Calculated properties

compound & space group & theory & result & lab value \\
\hline
C$_{8}$H$_{24}$AuIP$_{2}$ & Cmcm, No. 63 & r²SCAN+rVV10 & P-site V$_{zz}$ -4.85 ×10²¹ V/m²; quadrupole asymmetry parameter for phosphorus 0.17; I-site V$_{zz}$ -1.78 ×10²¹ V/m²; quadrupole asymmetry parameter for iodine 0.54; absolute value of the nuclear quadrupole coupling constant of iodine 29.6 MHz; frequency of the uppermost I NQR line 8.44 MHz & - \\
KPdPaS$_{3}$ & Cmcm, No. 63 & r2SCAN & energy offset between the first and second valence bands 0.00 eV & - \\
TiPd$_{4}$Au & Cmme, No. 67 & r2SCAN & ε$_{2}$^inter(3 eV) 19; ε$_{2}$^inter(5 eV) 5.0 & - \\
EuPb$_{2}$Bi & P4/mmm, No. 123 & r²SCAN+rVV10 & lightness in the CIE L*a*b* color space 89; a* coordinate in CIELAB color space -2; CIE 1976 b* coordinate 4; C* (CIELAB color) 5 & - \\
ordered In$_{0.5}$Al$_{0.5}$F$_{3}$ & P$\bar{3}$1c, No. 163 & r2SCAN & minimum aluminum–fluorine bond distance d$_{min}$ 1.81 Å; minimum indium–fluorine bond distance d$_{min}$ 2.08 Å & - \\
C$_{4}$H$_{8}$Cl$_{3}$GaO & P2$_{1}$/m, No. 11 & r²SCAN+rVV10 & volume per atom 12.4 A^3/atom & volume 13.33 Å³/atom (173 K, diffraction) \\
Y2IrPdAl4 & Amm2 & r2SCAN & density of states at the Fermi level 0.58 per eV per atom & - \\
CuIr$_{2}$Te$_{4}$ & Fd$\bar{3}$m, No. 227 & r2SCAN & Fermi-level density of states g(E$_{F}$) in the presence of SOC 0.34 per eV per atom & - \\
Li$_{2}$YAtO$_{6}$ & R$\bar{3}$, No. 148 & r2SCAN & At-site V$_{zz}$ -1.12 ×10²¹ V/m²; quadrupole asymmetry parameter for astatine 0.00; O-site V$_{zz}$ 14.5 ×10²¹ V/m²; quadrupole asymmetry parameter for oxygen 0.07; absolute value of the nuclear quadrupole coupling constant of oxygen 8.96 MHz; frequency of the uppermost O NQR line 2.68 MHz & - \\
GdMoO$_{4}$ & I4$_{1}$/amd, No. 141 & HSE06 & calculated band-gap energy 1.43 eV & - \\
SmRh4B4 & P42/nmc & r2SCAN & ⟨q$_{Bader}$⟩(Sm) 1.71 e; ⟨q$_{Bader}$⟩(Rh) -0.31 e; ⟨q$_{Bader}$⟩(B) -0.12 e & - \\
Ba2LaCu2NbO8 & I4/mcm & r2SCAN & total magnetic moment per atom 0.00 μ_B/atom & - \\